- selenium (Se) [C2221], n-type conduction: r2SCAN + spin-orbit coupling thermopower S with 1e+18 carriers/cm³ at 900 K -769 μV/K, thermopower S with 1e+19 carriers/cm³ at 900 K -575 μV/K, thermopower S with 1e+20 carriers/cm³ at 900 K -378 μV/K, thermopower S with 1e+21 carriers/cm³ at 900 K -191 μV/K
- MnSc2CrO6 [P21/c]: r2SCAN+U mean Mn on-site force constant 338 N/m, mean Sc on-site force constant 234 N/m, mean Cr on-site force constant 369 N/m, mean O on-site force constant 211 N/m
- ScNbIr2Bi2 intermetallic [Pmn21]: DFT (r2SCAN) Sc RMS displacement per axis at 0 K 0.043 angstrom, Nb RMS displacement per axis at 0 K 0.033 angstrom, Ir RMS displacement per axis at 0 K 0.029 angstrom, Bi RMS displacement per axis at 0 K 0.029 angstrom
- tetragonal CsN3 [I4/mcm], electrons: r2SCAN + spin-orbit coupling thermopower S with 1e+18 carriers/cm³ at 900 K -742 μV/K, thermopower S with 1e+19 carriers/cm³ at 900 K -544 μV/K, thermopower S with 1e+20 carriers/cm³ at 900 K -349 μV/K, thermopower S with 1e+21 carriers/cm³ at 900 K -168 μV/K
- delafossite YCuO2 [R-3m]: DFT (r2SCAN) root mean square atomic displacement (Y, ∥ c, 298 K) 0.109 angstrom, square root of the mean-square displacement (MSD) of Y along an axis normal to c at 298 K 0.067 angstrom, root mean square atomic displacement (Cu, ∥ c, 298 K) 0.075 angstrom, square root of the mean-square displacement (MSD) of Cu along an axis normal to c at 298 K 0.131 angstrom, root mean square atomic displacement (O, ∥ c, 298 K) 0.079 angstrom, square root of the mean-square displacement (MSD) of O along an axis normal to c at 298 K 0.089 angstrom
- C40 VSi2 [P6422]: DFT (r2SCAN) wavenumber shift per unit pressure of the highest-lying mode 3.3 cm-1/GPa, mode Grüneisen parameter γ of the highest optical phonon 1.43, minimum mode Grüneisen parameter for frequencies at or above 50 cm-1 -0.2, K 187 GPa; vs experiment: bulk modulus = 167.2 GPa (single crystal, Hill average of measured single-crystal elastic constants)
- PdP2S6 [C2]: r2SCAN+rVV10 and r2SCAN (remark: signs depend on the cell's orientation) piezoelectric modulus e14 -0.02 C m⁻², piezoelectric modulus e16 -0.26 C m⁻², piezoelectric modulus e21 -0.26 C m⁻², piezoelectric modulus e22 0.27 C m⁻², piezoelectric modulus e23 0.00 C m⁻², piezoelectric modulus e25 -0.02 C m⁻²
- Ba2ZrSe2S2 [I4/mmm]: r2SCAN+rVV10 vibrational free energy at 50 K 25 meV/atom, vibrational free energy at 100 K 19 meV/atom, vibrational free energy at 200 K -7 meV/atom, vibrational free energy at 298 K -44 meV/atom, vibrational free energy at 600 K -200 meV/atom, vibrational free energy at 1000 K -466 meV/atom
- zinc-blende beryllium oxide: DFT (r2SCAN) max. polar LO freq. 1107 cm⁻¹; vs experiment: BeO (wurtzite, P63mc): zone-centre LO phonon = 1095 cm⁻¹ (single crystal, E1)
- LaMgGa [P-62m], electrons: r2SCAN + spin-orbit coupling (remark: The undoped crystal's own electrons and holes change the coefficient by 10 μV/K or more up to 10²¹ per cm³ at 300 K, up to 10²¹ at 600 K and up to 10²¹ at 900 K, and the second set's often at heavier doping and lower temperature too. Those values hang on the overlap, and on giving electrons and holes the same relaxation time. r2SCAN can close a real gap. HSE06 gives these bands no gap) (S²σ/τ)_max at T = 300 K 9.4 ×10¹⁰ W/(m K² s), (S²σ/τ)_max at T = 600 K 19 ×10¹⁰ W/(m K² s), (S²σ/τ)_max at T = 900 K 16 ×10¹⁰ W/(m K² s)
- KHg(CN)2Cl·H2O [Pnma]: r2SCAN+rVV10 mean Cl on-site force constant 37 N/m
- scandium(III) telluride (Sc2Te3) [Fddd], at 300 K: r2SCAN+rVV10 third-order force as a percentage of the second-order force for classical thermal displacements 19, four-phonon scattering as a percentage of all scattering of heat-carrying phonons 5, percentage contribution of tunneling to thermal conductivity 6
- Zn5SeS4 [I-4m2], n-type conduction: r2SCAN + spin-orbit coupling (S²σ/τ)_max at T = 300 K 1.7 ×10¹⁰ W/(m K² s), (S²σ/τ)_max at T = 600 K 4.7 ×10¹⁰ W/(m K² s), (S²σ/τ)_max at T = 900 K 8.4 ×10¹⁰ W/(m K² s)
- rock-salt silver bromide: DFT (r2SCAN) E_form -0.46 eV per atom; vs experiment: formation enthalpy = -100.37 kJ/mol (298 K)
- neodymium gallium borate (NdGa3(BO3)4) [R32]: DFT (r2SCAN) (remark: 4f levels left out) energy above the convex hull 8 meV/atom, ρ_calc 4.99 g/cm³
- Mn3O4 [I41/amd]: r2SCAN+U combined compliance S11 + S12 (0 K) 4.54 1/TPa, S13 at 0 K -2.87 1/TPa, S33 at 0 K 9.77 1/TPa
- Ca2TaWN5 [Cmc21]: DFT (r2SCAN) αe 2.35, polaron binding energy for electrons 141 meV, electron polaron effective mass 2.8 m_e, hole–LO-phonon Fröhlich coupling αh 2.30, hole polaron stabilization energy 138 meV, polaron mass for holes 2.8 m_e
- ZnInAlTe3Se [P1]: hybrid DFT (HSE06) high-frequency dielectric constant ε∞ 7.44, refractive index 2.73, optical birefringence 0.107, below-gap reflectance 0.215, electronic dipole polarizability 34.4 Å³ per formula unit
- pilsenite (Bi4Te3) [R-3m], at 300 K: r2SCAN+rVV10 (remark: Its ground state's k-mesh showed a gap that its calculated bands lack, so these runs had an insulator's smearing and k-points, and their numbers may be far off) median speed of heat-carrying phonons along the highest-κ direction 0.90 km/s, τ_median of heat carriers along the axis of largest κ 15 ps
- cesium calcium sulfide Cs6CaS4 [P63mc]: r2SCAN+rVV10 Cs RMS displacement per axis at 0 K 0.052 angstrom, Ca RMS displacement per axis at 0 K 0.054 angstrom, S RMS displacement per axis at 0 K 0.065 angstrom
- barium gallium hafnium oxide Ba3Ga2HfO8 [P-3m1], n-type conduction: HSE06 + spin-orbit coupling thermopower S with 1e+18 carriers/cm³ at 600 K -469 μV/K, thermopower S with 1e+19 carriers/cm³ at 600 K -275 μV/K, thermopower S with 1e+20 carriers/cm³ at 600 K -108 μV/K
- BaNb2O3(AsO4)2 [R-3m], electrons: r2SCAN + spin-orbit coupling (S²σ/τ)_max at T = 300 K 17 ×10¹⁰ W/(m K² s), (S²σ/τ)_max at T = 600 K 41 ×10¹⁰ W/(m K² s), (S²σ/τ)_max at T = 900 K 63 ×10¹⁰ W/(m K² s)
- tungsten molybdenum selenide WMoSe4 [P-6m2]: r2SCAN+rVV10 and r2SCAN position of the strongest infrared absorption band 287 cm⁻¹, IR intensity of the most intense mode 84.3 km/mol, total intensity of the IR-active modes 124 km/mol, max. polar LO freq. 355 cm⁻¹
- RbFe2S3 [Cmcm], at 300 K: DFT (r2SCAN) phononic part of the thermal conductivity 1.6 W/mK, κ_lat without phonon-isotope scattering 1.6 W/mK, lattice thermal conductivity of a polycrystal with 100 nm grains 1.3 W/mK, lattice thermal diffusivity 1.0 mm²/s, volumetric specific heat at constant volume 1.55 MJ/(m³ K), anharmonic phonon line width in % of frequency (heat-capacity-weighted average) 2.9